DFT results

| Formula | Symmetry | System | Theory | Result | experiment |
|---|---|---|---|---|---|
| ZnSr4 | I4/mmm, No. 139 | - | r2SCAN | lattice constant a 4.044 Å; lattice constant c 27.30 Å; density 3.093 g/cm³; mean distance to the nearest neighbour 3.659 Å; shortest distance from Zn to its first shell of neighbours 3.402 Å; longest distance from Zn to its first shell of neighbours 3.402 Å | - |
| Nb2Co | P-3m1 | - | PBEsol | lattice constant a 4.398 Å; lattice constant c 5.381 Å; density 9.017 g/cm³; mean distance to the nearest neighbour 2.643 Å; shortest distance from Nb to its first shell of neighbours 2.621 Å; longest distance from Nb to its first shell of neighbours 3.163 Å | - |
| CH7N7O4 | Pc, No. 7 | +3.6% (001) biaxial strain | r2SCAN+D3(BJ) | lattice constant a 3.511 Å; lattice constant b 7.542 Å; lattice constant c 13.28 Å; density 1.716 g/cm³; mean distance to the nearest neighbour 1.117 Å; shortest distance from H to its first shell of neighbours 1.007 Å | CH7N7O4 (Pc): a = 3.599 Å (single crystal, 293 K, single-crystal X-ray diffraction, on the paper's own axes) |
| AgY2 | P-62m, No. 189 | at a pressure of 1 GPa | r2SCAN | lattice constant a 7.539 Å; lattice constant c 4.953 Å; density 5.837 g/cm³; mean distance to the nearest neighbour 2.921 Å; shortest distance from Y to its first shell of neighbours 2.815 Å; longest distance from Y to its first shell of neighbours 3.967 Å | - |
| B2 strontium telluride | - | at a pressure of 1 GPa | HSE06 | lattice constant a 4.034 Å; density 5.443 g/cm³; mean distance to the nearest neighbour 3.494 Å; shortest distance from Te to its first shell of neighbours 3.494 Å; longest distance from Te to its first shell of neighbours 3.494 Å; change in volume -2.442 % | SrTe (rock-salt, Fm-3m) at ambient pressure: density = 4.83 g/cm³ |
| B2Al3N4P | I-4m2, No. 119 | - | r2SCAN | lattice constant a 3.019 Å; lattice constant c 21.46 Å; density 3.220 g/cm³; mean distance to the nearest neighbour 1.822 Å | - |
| ordered CdSe0.5Te0.5 | P-4m2, No. 115 | - | r2SCAN | lattice constant a 4.497 Å; lattice constant c 6.327 Å; density 5.599 g/cm³; mean distance to the nearest neighbour 2.719 Å; shortest distance from Te to its first shell of neighbours 2.815 Å; longest distance from Te to its first shell of neighbours 2.815 Å | - |
| Sc4AgGa2In | R-3m | at 16 GPa | r2SCAN | lattice constant a 4.608 Å; lattice constant c 22.68 Å; density 6.474 g/cm³; mean distance to the nearest neighbour 2.778 Å; shortest distance from Sc to its first shell of neighbours 2.765 Å; longest distance from Sc to its first shell of neighbours 3.336 Å | - |
| Ge2Sb2Se5 | P-3m1, No. 164 | - | rev-vdW-DF2 | lattice constant a 4.009 Å; lattice constant c 32.70 Å; density 5.718 g/cm³; mean distance to the nearest neighbour 2.775 Å; shortest distance from Ge to its first shell of neighbours 2.647 Å; longest distance from Ge to its first shell of neighbours 2.828 Å | - |
| Ta2WS4Te2 | P3m1 | - | rev-vdW-DF2 | lattice constant a 3.373 Å; lattice constant c 19.86 Å; density 7.885 g/cm³; mean distance to the nearest neighbour 2.566 Å | - |
| AuAgMo16 | C2/m, No. 12 | uniaxial strain ε = -0.8% along [100] | r2SCAN | lattice constant a 9.942 Å; lattice constant b 9.561 Å; lattice constant c 6.337 Å; density 10.69 g/cm³; mean distance to the nearest neighbour 2.681 Å; shortest distance from Ag to its first shell of neighbours 2.809 Å | - |
| WCrN2 | Cm, No. 8 | -0.75% (001) biaxial strain | PBEsol | lattice constant a 4.872 Å; lattice constant b 2.853 Å; lattice constant c 5.531 Å; density 11.91 g/cm³; mean distance to the nearest neighbour 2.086 Å; shortest distance from N to its first shell of neighbours 2.075 Å | - |
| WO3 | Pbcn | +1.2% uniaxial strain along [001] | HSE06 | lattice constant a 7.409 Å; lattice constant b 7.812 Å; lattice constant c 7.647 Å; density 6.958 g/cm³; mean distance to the nearest neighbour 1.781 Å; shortest distance from W to its first shell of neighbours 1.746 Å | unstrained WO3 (rhombic, Pbcn): density = 7.16 g/cm³ |
| Ga5FeTa | P4/mmm, No. 123 | -0.75% (001) biaxial strain | r2SCAN | lattice constant a 4.008 Å; lattice constant c 6.555 Å; density 9.234 g/cm³; mean distance to the nearest neighbour 2.510 Å; shortest distance from Ta to its first shell of neighbours 2.816 Å; longest distance from Ta to its first shell of neighbours 2.834 Å | - |
| FeB (iron monoboride) | P-6m2, No. 187 | uniaxial strain ε = +0.75% along [1-100] | r2SCAN | lattice constant a 2.646 Å; lattice constant c 2.669 Å; density 6.874 g/cm³; mean distance to the nearest neighbour 2.024 Å; shortest distance from B to its first shell of neighbours 2.024 Å; longest distance from B to its first shell of neighbours 2.028 Å | unstrained FeB (Pnma): density = 6.71 g/cm³ (X-ray density) |
| Ta2WS4Se2 | P-6m2, No. 187 | - | r2SCAN+D3(BJ) | lattice constant a 3.314 Å; lattice constant c 19.21 Å; density 7.559 g/cm³; mean distance to the nearest neighbour 2.487 Å; shortest distance from Ta to its first shell of neighbours 2.462 Å; longest distance from Ta to its first shell of neighbours 2.467 Å | - |
| TaCo4Cu | F-43m | - | PBEsol | lattice constant a 6.510 Å; density 11.56 g/cm³; mean distance to the nearest neighbour 2.427 Å | - |
| LaCe2Fe3Ge9 | Fmm2 | +1% biaxial strain in the (001) plane | r2SCAN | lattice constant a 6.123 Å; lattice constant b 18.38 Å; lattice constant c 9.831 Å; density 7.447 g/cm³; mean distance to the nearest neighbour 2.452 Å; shortest distance from Ge to its first shell of neighbours 2.246 Å | - |
| MnP-type zirconium monotelluride | - | at a pressure of 3 GPa | r2SCAN | lattice constant a 7.379 Å; lattice constant b 3.760 Å; lattice constant c 6.929 Å; density 7.561 g/cm³; mean distance to the nearest neighbour 2.865 Å; shortest distance from Te to its first shell of neighbours 2.865 Å | ZrTe (Pnma): a = 7.391, b = 3.772, c = 6.943 Å (293 K, diffraction, on the paper's own axes) |
| HfO2 | P42/nmc | +0.8% uniaxial strain along [110] | HSE06 | lattice constant a 3.567 Å; lattice constant c 5.146 Å; density 10.68 g/cm³; mean distance to the nearest neighbour 2.056 Å; shortest distance from O to its first shell of neighbours 2.056 Å; longest distance from O to its first shell of neighbours 2.589 Å | unstrained HfO2 (tetragonal, P42/nmc): density = 10 g/cm³ (high-temperature form) |
| ε-Fe2N-type tungsten semicarbide | - | - | r2SCAN | lattice constant a 5.234 Å; lattice constant c 4.750 Å; density 16.79 g/cm³; mean distance to the nearest neighbour 2.103 Å | a = 5.185, c = 4.723 Å (ε-Fe2N type, powder, sintered at 1920 K, composition about WC0.43-0.45, neutron diffraction); W2C (hexagonal): density = 17.15 g/cm³ (X-ray) |
| Ti3Nb2ZrGe2Si | Amm2, No. 38 | - | r2SCAN | lattice constant a 3.659 Å; lattice constant b 11.98 Å; lattice constant c 6.879 Å; density 6.542 g/cm³; mean distance to the nearest neighbour 2.616 Å; shortest distance from Ge to its first shell of neighbours 2.608 Å | - |
| CoCu4Al7 | Cmm2 | at 16 GPa | r2SCAN | lattice constant a 4.508 Å; lattice constant b 8.093 Å; lattice constant c 8.167 Å; density 5.596 g/cm³; mean distance to the nearest neighbour 2.335 Å | - |
| ordered Cd0.5Hg0.25Zn0.25S | Cm, No. 8 | - | HSE06 | lattice constant a 13.57 Å; lattice constant b 4.076 Å; lattice constant c 7.092 Å; density 5.320 g/cm³; mean distance to the nearest neighbour 2.450 Å; β of the conventional cell 99.82 ° | - |
| V2NbZrN4 | P4/mmm, No. 123 | - | r2SCAN | lattice constant a 3.100 Å; lattice constant c 8.747 Å; density 6.756 g/cm³; mean distance to the nearest neighbour 2.156 Å | - |
| TlKI2 | R-3m, No. 166 | - | HSE06 | lattice constant a 5.043 Å; lattice constant c 24.77 Å; density 4.541 g/cm³; mean distance to the nearest neighbour 3.568 Å; shortest distance from K to its first shell of neighbours 3.568 Å; longest distance from K to its first shell of neighbours 3.568 Å | - |
| ordered Pb2Bi2Se2.5Te2.5 | Pm, No. 6 | +2.4% (001) biaxial strain | r2SCAN+rVV10 | lattice constant a 7.717 Å; lattice constant b 4.462 Å; lattice constant c 16.93 Å; density 7.683 g/cm³; mean distance to the nearest neighbour 3.038 Å; shortest distance from Bi to its first shell of neighbours 2.865 Å | - |
| K2CaSe2 | P-3m1, No. 164 | - | HSE06 | lattice constant a 4.756 Å; lattice constant c 8.142 Å; density 2.876 g/cm³; mean distance to the nearest neighbour 3.096 Å; shortest distance from Ca to its first shell of neighbours 3.148 Å; longest distance from Ca to its first shell of neighbours 3.148 Å | - |
| C3H6NSb | C2/c, No. 15 | at a pressure of 3 GPa | r2SCAN+D3(BJ) | lattice constant a 10.34 Å; lattice constant b 5.938 Å; lattice constant c 15.05 Å; density 2.724 g/cm³; mean distance to the nearest neighbour 1.193 Å; shortest distance from H to its first shell of neighbours 1.084 Å | C3H6NSb (C2/c): a = 11.313, b = 6.175, c = 16.701 Å (single crystal, 173 K, single-crystal X-ray diffraction, on the paper's own axes) |
| TaNb2Ni2Al7 | Cm | - | r2SCAN | lattice constant a 13.53 Å; lattice constant b 5.394 Å; lattice constant c 4.938 Å; density 6.216 g/cm³; mean distance to the nearest neighbour 2.648 Å; β of the conventional cell 94.08 ° | - |
| CoZr2Ge2 | C2/m, No. 12 | at a pressure of 15 GPa | r2SCAN | lattice constant a 9.642 Å; lattice constant b 3.858 Å; lattice constant c 9.353 Å; density 8.314 g/cm³; mean distance to the nearest neighbour 2.443 Å; shortest distance from Co to its first shell of neighbours 2.250 Å | - |
| AuNi4Ti | F-43m, No. 216 | at a pressure of 10 GPa | r2SCAN | lattice constant a 6.552 Å; density 11.33 g/cm³; mean distance to the nearest neighbour 2.449 Å; shortest distance from Ti to its first shell of neighbours 2.716 Å; longest distance from Ti to its first shell of neighbours 2.837 Å; change in volume -4.203 % | - |